According to r²SCAN, trigonal CaCdCo5Zn5 intermetallic in P3m1, No. 156 has a magnetic moment of 0.63 μB per atom.
According to vdW-DF, trigonal Ge2Ni2O5 in P-3m1, No. 164 has a magnetic moment of 0.31 μB per atom.
At the r²SCAN level, K4V2O5 in C2/c shows a magnetic moment of 0.00 μB per atom.
At the LDA level, orthorhombic SnFeGe (tin iron germanide) in Ima2, No. 46 (alternating spin-up and spin-down (001) planes) shows a magnetic moment of 0.00 μB per atom.
According to PBE, monoclinic Co4B3 (cobalt boride) in C2/c, No. 15 has a magnetic moment of 0.20 μB per atom.
According to LDA (VWN), Mn2Co4SnSb in R-3m (on the lattice of Mn2Co4GeSb) has a magnetic moment of 1.29 μB per atom. In the lab, unstrained Co2MnSn0.5Sb0.5 (alloy, Fm-3m) shows a saturation moment per atom of 1.315 μB (5 K, SQUID).
At the PBE+U level, monoclinic RbGdPdO3 (rubidium gadolinium palladium oxide) in C2/m, No. 12 shows a magnetic moment of 1.17 μB per atom.
According to PBEsol, tetragonal Co5Pt3Ni2 intermetallic in P4/mmm, No. 123 has a magnetic moment of 1.11 μB per atom.